First-principles data

HSE06 with spin–orbit coupling gives electrons in BaSr(SeO4)2 (space group R-3) a Seebeck coefficient α for a doping density of 1e+18/cm³ at 900 K of -552 μV/K, a Seebeck coefficient α for a doping density of 1e+19/cm³ at 900 K of -355 μV/K and a Seebeck coefficient α for a doping density of 1e+20/cm³ at 900 K of -171 μV/K.
r²SCAN+U gives magnesium aluminum chromium oxide (MgAlCrO4) (space group Imma, orthorhombic) a high-frequency edge of the phonon DOS of 775 1/cm, a highest zone-centre LO frequency of 775 1/cm, a mean vibrational frequency of 447 1/cm, a Debye temperature from the mean phonon frequency of 858 K, a maximum phonon gap of 0 1/cm and a zero-point vibrational energy of 83.2 meV per atom.
r²SCAN+U predicts that iron vanadium molybdenum oxide (FeVMoO7) (space group P-1, triclinic) (remark: without LO-TO splitting) has a highest phonon wavenumber at q = 0 (without LO–TO splitting) of 1003 1/cm. As measured, FeVMoO7 (P-1) has a highest zone-centre phonon of 979 cm⁻¹ (powder, FT-Raman spectroscopy).
r²SCAN+U gives barium manganese zirconium oxide (Ba3Mn2ZrO9) (space group P6_3/mmc, hexagonal) (at 300 K) an intragranular κ_lat along the a axis (grain size 100 nm) of 3.8 W m⁻¹ K⁻¹, an intragranular κ_lat along the b axis (grain size 100 nm) of 3.8 W m⁻¹ K⁻¹ and a c-axis κph within one 100 nm crystallite of 4.0 W m⁻¹ K⁻¹.